Task: estimate the r2SCAN result for Sr3Lu2O5Te (P4/mmm).
Answer: formation energy -3.17 eV/atom

Task: estimate the LDA result for Ag3C3N3Te2S (Cm).
Answer: volume per atom 24.9 Å³/atom

Task: estimate the PBEsol result for SrCaNI (P63mc).
Answer: formation energy -1.29 eV/atom

Q: What does PBEsol give for MoAgNi2 (I-4m2)?
A: The volume per atom is 13.0 Å³/atom.

Q: What does r2SCAN give for InAlN2 (R3m) ((10-10) in-plane biaxial strain of +3%)?
A: The volume per atom is 13.4 Å³/atom.

Q: What does r2SCAN+SOC give for ScTiZn (P4/nmm)?
A: The volume per atom is 18.3 Å³/atom.

Task: estimate the LDA result for Rb2CdI3Cl (Immm).
Answer: formation energy -1.60 eV/atom

Task: estimate the PET-MAD-S 1.6 (machine-learned potential) result for Rh2Ni2Mg3In (Fmmm) (-1.5% biaxial strain in the (100) plane) (remark: without LO-TO splitting).
Answer: ω_max(Γ) 349 cm⁻¹

Task: estimate the r2SCAN result for Pd4AuCu (P4/mmm).
Answer: lattice constant a 2.784 Å, cell length c 11.45 Å, calculated density 12.85 g/cm3 and ⟨dNN⟩ 2.690 Å

Q: What does r2SCAN give for ilmenite-type NaNbO3 ((0001) in-plane biaxial strain of -1%)?
A: The volume per atom is 12.6 Å³/atom.
In the lab, unstrained NaNbO3 (R-3) shows a volume of 12.83 Å³/atom (diffraction).

Task: estimate the PET-MAD-S 1.6 (machine-learned potential) result for Al4N3As (Pmm2) (remark: without LO-TO splitting).
Answer: ω_max(Γ) 685 cm⁻¹

Q: What does PBEsol give for PdAuAgIn (I-4m2)?
A: The DOS within ~0.2 eV of EF is 0.382 states/eV per atom, the ⟨vF⟩ is 9.016 10⁵ m/s, the G_VRH is 31.11 GPa, the Young's modulus E in the Hill approximation is 87.01 GPa, the elastic stiffness constant C11 is 166.6 GPa and the elastic stiffness constant C12 is 122.7 GPa.

Q: What does r2SCAN give for KCuCl2 (I-42d) ((001) in-plane biaxial strain of -0.75%)?
A: The volume per atom is 23.9 Å³/atom.

Task: estimate the r2SCAN+D3(BJ) result for Sn2TiSe4Te2 (C2/m) (at 6 GPa).
Answer: DOS within ~0.2 eV of EF 0.328 states/eV per atom

Q: What does AM05 give for B2 CoAl (Pm-3m) ((111) in-plane biaxial strain of +1%) (remark: without LO-TO splitting)?
A: The ω_max(Γ) is 351 cm⁻¹.

Q: What does r2SCAN+SOC give for Ta3PtN (Pmmm) (on the lattice of V3PtN)?
A: The DOS within ~0.2 eV of EF is 0.553 states/eV per atom.

Task: estimate the LDA result for HgZnSeTe (R3m) (remark: doubtful: it includes the strain energy of another functional's geometry).
Answer: formation energy -0.29 eV/atom

Task: estimate the PET-OMat-S (machine-learned potential) result for rock-salt BaTe (Fm-3m) (under biaxial strain of +3% in the (110) plane, other dimensions fixed).
Answer: strain-induced change in total energy 15.12 meV/atom and avg. in-plane stress (+ = tension) 1.713 GPa

Task: estimate the optB88-vdW result for Sn4SSeTe2 (R3m) (+3.6% biaxial strain in the (11-20) plane, other dimensions held).
Answer: avg. in-plane stress (+ = tension) 2.014 GPa

Q: What does HSE06 give for Nb2Mo4IrPt (Pm)?
A: The DOS within ~0.2 eV of EF is 0.760 states/eV per atom.

Task: estimate the AM05+U result for ε-TiO ((10-10) in-plane biaxial strain of -0.8%).
Answer: DOS within ~0.2 eV of EF 0.112 states/eV per atom, strain-induced change in total energy 2.081 meV/atom and avg. in-plane stress (+ = tension) -3.570 GPa

Task: estimate the LDA result for VIrRh2 (P4/mmm) (remark: doubtful: it includes the strain energy of another functional's geometry).
Answer: mixing enthalpy with respect to Pm-3m VIr3 and Pm-3m VRh3 -3.901 meV/atom

Q: What does rSCAN give for Tl2ZrCl4Br2 (C2/m)?
A: The hole effective mass (harmonic mean over directions) is 1.561 m_e.

Task: estimate the PBEsol result for K2PtTe2 (Cmc21).
Answer: K0 24 GPa

Task: estimate the BEEF-vdW result for hexagonal Sb2Te (P-3m1).
Answer: DOS within ~0.2 eV of EF 0.058 states/eV per atom

Task: estimate the r2SCAN result for C2GeSi7 (R3m).
Answer: formation energy 0.30 eV/atom

Task: estimate the SevenNet-l3i5 (machine-learned potential) result for CsNdO2 (R-3m).
Answer: lowest zone-center optical phonon frequency (negative if imaginary) 44.92 cm⁻¹

Q: What does MS-PBEl give for KTiF2BrCl (I4/mmm)?
A: The DOS within ~0.4 eV of EF is 0.343 states/eV per atom, the spin polarization P close to the Fermi level is 99.94 % and the largest atomic spin magnetic moment is 0.971 μ_B.

Task: estimate the HSE06 result for HgMg4Se2Te3 (R3m).
Answer: calculated Eg 1.56 eV

Task: estimate the PBEsol result for TiTaZrAl5 (P4/mmm).
Answer: K0 121 GPa

Task: estimate the r2SCAN result for AgAuCd2Ga2Te6 (P1).
Answer: mean separation ⟨d⟩ between gold and its 4 closest neighbors 2.743 Å

Task: estimate the PET-OMat-S (machine-learned potential) result for WFe4 (Fmmm).
Answer: maximum zone-centre phonon frequency ω_max of the modelled cell 285.8 cm⁻¹